Computed values

Within DFT-PBEsol, PbCuOSe (P4/nmm) is found to have a cell volume per atom of 19 A^3/atom.

Within DFT-r2SCAN, brookite (TiO2) is found to have a cell volume per atom of 11 A^3/atom. Experiment gives TiO2 (Pbca) a volume of 10.72 Å³/atom (diffraction).

Within r2SCAN+rVV10, K2CdGeSe4 (Pca21) is found to have a cell volume per atom of 29 A^3/atom.

Within DFT-r2SCAN, V4P7 (P-42m) is found to have a cell volume per atom of 13 A^3/atom.

CsRbGeCl6 (F-43m) was studied in r2SCAN+rVV10, where its cell volume per atom equals 28 A^3/atom.

Within DFT-r2SCAN, Pd3Pb2Sb (palladium lead antimonide) (P63/mmc) is found to have a cell volume per atom of 22 A^3/atom.

Within DFT-r2SCAN, Ga2Ge2O7 (P2/m) is found to have a cell volume per atom of 10 A^3/atom.

IrInAs (iridium indium arsenide) (F-43m) was studied in DFT-r2SCAN, where its cell volume per atom equals 20 A^3/atom.

Mg3Sb2 (magnesium antimonide) (I-42d) was studied in DFT-r2SCAN, where its cell volume per atom equals 29 A^3/atom. Experiment gives Mg3Sb2 (P-3m1) a volume of 26.18 Å³/atom (diffraction).

ReRuB (rhenium ruthenium boride) (Cmmm) was studied in DFT-r2SCAN, where its cell volume per atom equals 12 A^3/atom.

Within vdW-DF3-opt2, Ag4Bi3 (Immm) is found to have a cell volume per atom of 23 A^3/atom.

Within DFT-r2SCAN, AgAs6 (silver arsenide) (R-3) is found to have a cell volume per atom of 22 A^3/atom.

Rh4Zn2Ga3 intermetallic (I4/mmm) was studied in DFT-r2SCAN, where its cell volume per atom equals 13 A^3/atom.

ScNb3O6 (scandium niobium oxide) (R-3) was studied in r2SCANh, where its cell volume per atom equals 14 A^3/atom.

Within r2SCAN+rVV10, Ba2CdTe3 (barium cadmium telluride) (Pnma) is found to have a cell volume per atom of 37 A^3/atom. As measured, Ba2CdTe3 (Pnma) has a volume of 37.20 Å³/atom (293 K, diffraction).

Li3PS4 (I-42m) was studied in DFT-r2SCAN, where its cell volume per atom equals 20 A^3/atom.

Within DFT-HSE06, Cu2Ti5Nb4O21 (copper titanium niobium oxide) (C2) is found to have a cell volume per atom of 13 A^3/atom.

Na2BaO (sodium barium oxide) (P4/nmm) was studied in DFT-r2SCAN, where its cell volume per atom equals 29 A^3/atom.

Within r2SCAN+rVV10, LiAg3Te (lithium silver telluride) (P4/nmm) is found to have a cell volume per atom of 21 A^3/atom.

Within DFT-r2SCAN, Ca2InO(OH)3 (P3m1) is found to have a cell volume per atom of 14 A^3/atom.

Within DFT-r2SCAN, SrLa2O2(O2)2 (C2/m) is found to have a cell volume per atom of 15 A^3/atom.

ScW3C (scandium tungsten carbide) (P4/mmm) was studied in DFT-r2SCAN, where its cell volume per atom equals 15 A^3/atom.

LuYFe4 intermetallic (F-43m) was studied in DFT-r2SCAN, where its cell volume per atom equals 16 A^3/atom.

ordered CsSn0.5Ge0.5 (I-4c2) was studied in DFT-r2SCAN, where its cell volume per atom equals 43 A^3/atom.

delafossite CuRhO2 was studied in DFT-r2SCAN, where its cell volume per atom equals 12 A^3/atom. In experiments on it, the volume is 11.71 Å³/atom (diffraction).

Within r2SCAN+rVV10, ZrS3 (P21/m) is found to have a cell volume per atom of 21 A^3/atom.

TaNS (R-3m) was studied in DFT-HSE06, where its cell volume per atom equals 17 A^3/atom.

LuSc5Ag6Sb8 (lutetium scandium silver antimonide) (R3m) (no spin) was studied in r2SCAN+rVV10, where its cell volume per atom equals 24 A^3/atom.

Within DFT-r2SCAN, NaCuO (Cmme) is found to have a cell volume per atom of 13 A^3/atom. Experiment gives NaCuO (I4/m) a volume of 15.31 Å³/atom (diffraction).

Within DFT-r2SCAN, AuGaO2 (gold gallium oxide) (R-3m) is found to have a cell volume per atom of 12 A^3/atom.

MgHfZrN3 (magnesium hafnium zirconium nitride) (C2/m) was studied in DFT-r2SCAN, where its cell volume per atom equals 11 A^3/atom.

ScTi4Si2N8 (R-3m) was studied in DFT-r2SCAN, where its cell volume per atom equals 10 A^3/atom.